Calculated properties

With rigid-ion Morse (force field), we obtain for cubic SrSnO3 (space group Pm-3m) (at 4 GPa) a volume of 13.1 Å³/atom. In the lab, SrSnO3 (Pnma) at ambient pressure shows a volume of 13.13 Å³/atom (diffraction).
With MACE-MPA-0 (machine-learned potential), we obtain for Cd3Hg3Be5ZnS12 (space group P31m) (under biaxial strain of -1.5% in the (0001) plane) an energy relative to the unstrained cell of 2.780 meV/atom and a mean in-plane stress, positive in tension of -1.478 GPa.
Calculations on a nanosheet of Ge3Si3P4As2 (+2% equibiaxial in-plane strain) with GGA-PBE yield an electron affinity of 3.85 eV.
With r²SCAN, we obtain for Pt3ZnO4 (space group Pm-3n) a density of states within about 0.4 eV of the Fermi level of 0.213 states/eV per atom.
Calculations on ScZnAlO4 (space group R3m) (-3% biaxial strain in the (0001) plane, other dimensions held) with HSE06+D3(BJ)-ATM yield a calculated band gap of 5.33 eV.
Calculations on Fe4N (space group Pm-3m) (uniaxial ε_[001] = +1%, ε_⊥ = 0) with rSCAN yield a net magnetic moment of 2.17 μB/atom. In experiments on unstrained Fe4N (Pm-3m), the saturation moment per atom is 1.8 μB (approximate, magnetometer).
With MACE-MPA-0 (machine-learned potential), we obtain for HfZr2SnO8 (space group Amm2) a volume of 11.7 Å³/atom.
Calculations on VNbC2 (space group P-6m2) with AM05 yield a net magnetic moment of 0.12 μB/atom.
Calculations on berlinite (AlPO4) (space group P3121) (under biaxial strain of +1.6% in the (0001) plane, other dimensions fixed) with GGA-PBEsol yield an energy relative to the unstrained cell of 0.716 meV/atom and a mean in-plane stress, positive in tension of 0.967 GPa.
With BLYP, we obtain for ZrNb2N3 (space group Immm) (under biaxial strain of +1.2% in the (100) plane) a density of states within about 0.2 eV of the Fermi level of 0.402 states/eV per atom, an energy relative to the unstrained cell of 5.118 meV/atom and a mean in-plane stress, positive in tension of 5.745 GPa.
With PBEsol+D3(BJ), we obtain for K2S (space group Fm-3m) a calculated smallest direct gap of 2.864 eV.
With r²SCAN, we obtain for MgHgZn2O4 (space group P3m1) (remark: doubtful: it includes the strain energy of another functional's geometry) a formation energy of -1.57 eV/atom.
Calculations on Cs2SnGeI6 (space group P4/m) (ε_[100] = -1%, uniaxial) with GGA-PBEsol yield an energy relative to the unstrained cell of 0.256 meV/atom and a uniaxial stress, positive in tension of -0.182 GPa.
With TASK, we obtain for KLaO2 (space group R-3m) (under biaxial strain of +3.6% in the (10-10) plane) (remark: doubtful) a mean electron effective mass of 0.94 m_e.
Calculations on β-quartz SiO2 with PBE0@PBE yield a calculated smallest direct gap of 8.331 eV. In experiments on SiO2 (P42/mnm), the optical gap is 8.75 eV (single crystal, 290 K, optical absorption threshold).
With r²SCAN, we obtain for NbZr2O6 (space group P-3m1) (under biaxial strain of +2.4% in the (0001) plane) a lattice constant a of 3.659 Å, a lattice constant c of 8.495 Å, a density of 6.261 g/cm³, a mean distance to the nearest neighbour of 2.156 Å, a shortest distance from Zr to its first shell of neighbours of 2.176 Å and a longest distance from Zr to its first shell of neighbours of 2.227 Å.
With CHGNet 0.3.0 (machine-learned potential), we obtain for W3MoO12 (space group Pmmm) (ε_[100] = -1%, uniaxial) an energy relative to the unstrained cell of 2.117 meV/atom and a uniaxial stress, positive in tension of -4.838 GPa.
Calculations on rock-salt LaTe (space group Fm-3m) (under biaxial strain of +0.75% in the (110) plane) with PET-OMat-S (machine-learned potential) yield a volume of 34.3 Å³/atom. When unstrained LaTe (Fm-3m) is measured, the volume is 33.11 Å³/atom (diffraction).
With GGA-PBE, we obtain for WTi4C5 (space group R-3m) a formation energy of -0.73 eV/atom.
Calculations on Ti4AlC2Sn (space group P-6m2) (sheared by +2.25% between the [11-20] and [0001] axes) with GGA-PBEsol yield a mean distance to the nearest neighbour of 2.291 Å, a shortest distance from Sn to its first shell of neighbours of 2.900 Å and a longest distance from Sn to its first shell of neighbours of 3.090 Å.
With LDA, we obtain for Si2GeO6 (space group C222) (under biaxial strain of +2.4% in the (100) plane) a calculated band gap of 3.99 eV.
With PBE+U, we obtain for BaSrTi2O6 (space group R3m) (remark: doubtful) a hole mass (harmonic mean over directions) of 1.329 m_e.
Calculations on WTa3Se4Te4 (space group P3m1) (ε_[0001] = +1%, uniaxial) with rVV10 yield a volume of 25.4 Å³/atom.
With SevenNet-0 (machine-learned potential), we obtain for TiS (space group P63/mmc) (+3% uniaxial strain along [11-20], other dimensions held) (remark: without LO-TO splitting) a highest zone-center phonon frequency of 374 cm-1.
With GGA-PBEsol, we obtain for Ru4Ge3Sn (space group R3) (under biaxial strain of +2.4% in the (0001) plane, other dimensions fixed) a mean distance to the nearest neighbour of 2.509 Å, a shortest distance from Ge to its first shell of neighbours of 2.492 Å and a longest distance from Ge to its first shell of neighbours of 3.125 Å.
Calculations on α-Ti (space group P63/mmc) (+3% uniaxial strain along [11-20]) with MEAM (force field) yield a volume of 17.8 Å³/atom. Measurements on unstrained Ti (P63/mmc) find a volume of 17.66 Å³/atom (diffraction).
Calculations on GaSb (space group I-4m2) with LDA yield a density of states within about 0.2 eV of the Fermi level of 0.378 states/eV per atom and a mean Fermi velocity of 12.29 10⁵ m/s.
Calculations on NaTaN2 (space group R-3m) (under biaxial strain of +3% in the (0001) plane) with LDA yield a volume of 12.0 Å³/atom.
Calculations on AsTaO4 (space group Cmmm) (started as P-1) with WC (remark: doubtful: it includes the strain energy of another functional's geometry) yield an energy relative to the Cmmm structure of -0.01 meV/atom.
With SevenNet-0 (machine-learned potential), we obtain for MoP (space group P63/mmc) a formation energy of -0.67 eV/atom.
With GGA-PBE, we obtain for C15 ScAl2 (space group Fd-3m) (remark: without LO-TO splitting) a highest zone-center phonon frequency of 473 cm-1.
With optB86b-vdW, we obtain for Al3BN4 (space group Pm) a calculated smallest direct gap of 4.378 eV.